- KAg2CuCl6 [P1]: r²SCAN+U+rVV10 unscreened plasma frequency 1.68 eV, RMS Fermi velocity 2.96 ×10⁵ m/s, ρ·λ 53.7 ×10⁻¹⁶ Ω m², ωp,min 0.29 eV, ħω_p (max) 2.40 eV, product of resistivity and electron mean free path along the most favourable axis 28.8 ×10⁻¹⁶ Ω m²
- Rb2Ca2UO6 [C2/m]: r²SCAN+SOC energy separation of the spin-split valence bands 0.00 meV, VB spin-splitting coefficient α 0.00 eV Å, SOC-induced conduction-band spin splitting 0.00 meV, k-linear conduction-band spin-splitting coefficient 0.00 eV Å
- MnPt3Al2 [Imma]: r²SCAN Mn 3d projected DOS at the Fermi level (states/eV per Mn atom) 0.26, Pt 5d projected DOS at the Fermi level (states/eV per Pt atom) 0.24, Al 3p projected DOS at the Fermi level (states/eV per Al atom) 0.25
- Y2NiS [Cmcm]: r²SCAN D(EF) 0.65 per eV per atom
- CeCoIn5 [P4/mmm]: r²SCAN V/N 23.0 Å3/atom; vs measured: volume 22.80 Å³/atom (diffraction)
- YNbSn [P4/nmm]: r²SCAN log-log slope of magnetic moment versus volume -0.73, bulk modulus 94.6 GPa
- Cs2NaCmI6 [Fm-3m]: r²SCAN+rVV10 formation energy -1.64 eV/atom
- Li2SrNiH8 [P-3m1]: HSE computed smallest direct band-gap energy Eg,dir 3.03 eV, computed band gap with SOC 1.35 eV
- SrMgPH [R-3m]: r²SCAN electric field gradient (EFG) Vzz at strontium nuclei -1.95 ×10²¹ V/m², strontium electric field gradient (EFG) asymmetry parameter 0.00, Sr quadrupolar coupling magnitude 14.4 MHz, Sr NQR frequency ν_NQR (highest line) 2.40 MHz, electric field gradient (EFG) Vzz at magnesium nuclei 0.38 ×10²¹ V/m², magnesium electric field gradient (EFG) asymmetry parameter 0.00
- Ca6Ag5Bi [Immm]: r²SCAN resistivity × MFP, worst axis 31.3 ×10⁻¹⁶ Ω m²
- ZrPt8 [I4/mmm]: r²SCAN V/N 15.7 Å3/atom
- YTi4N6 [Cmcm]: r²SCAN mean Bader charge on yttrium atoms 2.00 e, mean Bader charge on titanium atoms 2.01 e, mean Bader charge on nitrogen atoms -1.67 e
- SrPb2PuO6 [C2/m]: HSE computed Eg 2.66 eV
- Cs2PbThS4 [P2/m]: r²SCAN+SOC energy separation of the spin-split valence bands 0.00 meV, VB spin-splitting coefficient α 0.00 eV Å, SOC-induced conduction-band spin splitting 0.00 meV, k-linear conduction-band spin-splitting coefficient 0.00 eV Å
- WMn8Ru3 [P3m1]: r²SCAN DOS at the Fermi level (SOC included) 0.79 per eV per atom, cohesive energy including spin-orbit coupling 4.22 eV/atom
- Mg3Pd2Ga4 [C2/m]: r²SCAN hyperbolic bandwidth 0.00 eV, interband ε2 averaged over 800–2500 nm 44
- Cs2RbBi2Br9 [P321]: r²SCAN shifted to the HSE06 gap+SOC long-wavelength refractive index 2.11, high-frequency dielectric constant 4.44, real refractive index (589 nm) 2.33, long-wavelength birefringence 0.003, birefringence at a wavelength of 589 nm 0.009, direct-transition absorption onset at α = 1 × 10⁴ cm⁻¹ 2.52 eV
- Ag3PtCl2F6 [C2/m]: r²SCAN saturation magnetization 0.031 T, spin polarization at the Fermi level -47 %
- RbYMgBr6 [P-31c]: r²SCAN+rVV10 electric field gradient (EFG) Vzz at magnesium nuclei -0.134 ×10²¹ V/m², magnesium electric field gradient (EFG) asymmetry parameter 0.00, Mg quadrupolar coupling magnitude 0.644 MHz, Mg NQR frequency ν_NQR (highest line) 0.193 MHz, electric field gradient (EFG) Vzz at bromine nuclei -9.84 ×10²¹ V/m², bromine electric field gradient (EFG) asymmetry parameter 0.34
- HoPdZn [P-62m]: r²SCAN unscreened Drude plasma energy 3.92 eV, smallest eigenvalue of the unscreened plasma frequency tensor 3.33 eV, lowest plasmon energy ħω_pl 12.87 eV, −ε1/ε2 at 633 nm 0.63, opaque-surface solar absorptance α_sol 36 %, visible light transmittance of a 10 nm film 37 %
- CoCu3Be4 [P4/mmm]: r²SCAN 3d orbital population per Co atom (occupied states) 7.9, cobalt 3d band centre (filled states only, Fermi level at zero) -1.79 eV, 3d orbital population per Cu atom (occupied states) 9.6, copper 3d band centre (filled states only, Fermi level at zero) -3.84 eV
- Cs4HfS4 [I-42m]: r²SCAN+rVV10 electric field gradient (EFG) Vzz at cesium nuclei 6.23 ×10²¹ V/m², cesium electric field gradient (EFG) asymmetry parameter 0.21, Cs quadrupolar coupling magnitude 0.517 MHz, Cs NQR frequency ν_NQR (highest line) 0.110 MHz, electric field gradient (EFG) Vzz at hafnium nuclei -1.55 ×10²¹ V/m², hafnium electric field gradient (EFG) asymmetry parameter 0.00
- Bi12O16(PO4) [I23]: r²SCAN elastic constant C11 107 GPa, elastic constant C12 32.2 GPa, elastic constant C44 25.0 GPa
- Co2TiIn [Fm-3m]: r²SCAN spectral reflectance R(λ) at 450 nm 54 %, spectral reflectance R(λ) at 550 nm 49 %, spectral reflectance R(λ) at 633 nm 51 %, spectral reflectance R(λ) at 650 nm 50 %
- Sr4AgN [P21/c]: r²SCAN mean Bader charge on strontium atoms 1.07 e, mean Bader charge on silver atoms -2.19 e, mean Bader charge on nitrogen atoms -2.10 e
- Ba2Pd4Ge3Sb [P-4m2]: r²SCAN formation energy -0.71 eV/atom
- InSn3 [P21/m]: r²SCAN electric field gradient (EFG) Vzz at indium nuclei -2.61 ×10²¹ V/m², indium electric field gradient (EFG) asymmetry parameter 0.05, In quadrupolar coupling magnitude 48.8 MHz, In NQR frequency ν_NQR (highest line) 8.13 MHz
- La3SnS2 [Immm]: r²SCAN+rVV10 La–S nearest-neighbor distance 2.99 angstrom, La–Sn nearest-neighbor distance 3.07 angstrom
- MgRuAl [I4mm]: r²SCAN 4d orbital population per Ru atom (occupied states) 7.9, ruthenium 4d band centre (filled states only, Fermi level at zero) -1.84 eV, 3p orbital population per Al atom (occupied states) 2.4, aluminum 3p band centre (filled states only, Fermi level at zero) -3.20 eV
- K3Bi2TiTe6 [C2/m]: r²SCAN+rVV10 local magnetic moment on Ti 0.94 Bohr magnetons
- Y6SbAs2Se3 [C2/m]: r²SCAN+rVV10 spectral reflectance R(λ) at 450 nm 29 %, spectral reflectance R(λ) at 550 nm 21 %, spectral reflectance R(λ) at 633 nm 16 %, spectral reflectance R(λ) at 650 nm 15 %
- Ni12Pt2Si7 [P-6]: r²SCAN spectral reflectance R(λ) at 450 nm 48 %, spectral reflectance R(λ) at 550 nm 52 %, spectral reflectance R(λ) at 633 nm 53 %, spectral reflectance R(λ) at 650 nm 53 %